Simulation summary

In the lab, Tl2AlF5 (Cmcm) shows a volume of 19.32 Å³/atom (diffraction). At the r2SCAN+rVV10 level, Tl2AlF5 (I4mm) shows a mean atomic volume of 18.2 Å3/atom.
According to r2SCAN meta-GGA, BaMo2F8 (Immm) (remark: not the ground state) has a mean atomic volume of 14.6 Å3/atom.
According to PET-OMAD-S (machine-learned potential), V4W3 (I4/mmm, No. 139) has a mean atomic volume of 14.1 Å3/atom.
According to PET-OMat-S (machine-learned potential), Au3Ag3In2 (Pmmm, No. 47) has a mean atomic volume of 18.9 Å3/atom.
According to r2SCAN+rVV10, SiBiTe3 (P-31m, No. 162) has a mean atomic volume of 33.8 Å3/atom.
At the HSE06 hybrid DFT level, BaCaMg4Bi4 (Cmmm, No. 65) shows a mean atomic volume of 31.0 Å3/atom.
Experiment gives NbNi3 (Pmmn) a volume of 12.32 Å³/atom (diffraction). According to PET-OMat-S (machine-learned potential), NbNi3 (R-3m) has a mean atomic volume of 12.4 Å3/atom.
At the DFT (PBEsol) level, Hf2NbWC4 (C2/m) shows a mean atomic volume of 11.3 Å3/atom.